Computed values

Formula & Symmetry & Case & Theory & Remark & Volume [Å3/atom] & experiment \\
\hline
InBPAs & P3m1 & - & PET-OMAD-S (machine-learned potential) & - & 19.1 & - \\
ordered SnYCuAs1.5P0.5 & Cm & - & DFT-PBEsol & - & 22.0 & - \\
Fe2Pt3Ni intermetallic & C2/m & - & N12 & - & 13.3 & - \\
PtAg intermetallic & P6_3/mmc & - & DFT-PBEsol & - & 15.6 & - \\
Ti2PtAl3 intermetallic & Cmmm & - & hybrid DFT (HSE06) & - & 15.3 & - \\
MgCd2SSe2 & Immm & - & PBEsol0+SOC & - & 20.6 & - \\
KZnHgGaSe4 & I-4 & - & DFT-PBEsol & - & 27.8 & - \\
Pb5CdS5Se & P3m1 & -1% uniaxial strain along [0001] & hybrid DFT (HSE06) & - & 25.8 & - \\
wolframite-type nickel tungsten oxide & - & - & MACE-MPA-0 (machine-learned potential) & not the ground state & 11.3 & volume 10.65 Å³/atom (diffraction) \\
ordered Ba0.5Sr0.5Ga2O4 & P-31m & - & DFT (LDA) & - & 14.0 & - \\
MgFe2O3 (magnesium iron oxide) & Immm & - & DFT-PBEsol & - & 9.5 & - \\
MoNiAl2 & P4mm & - & DFT (LDA) & - & 13.6 & - \\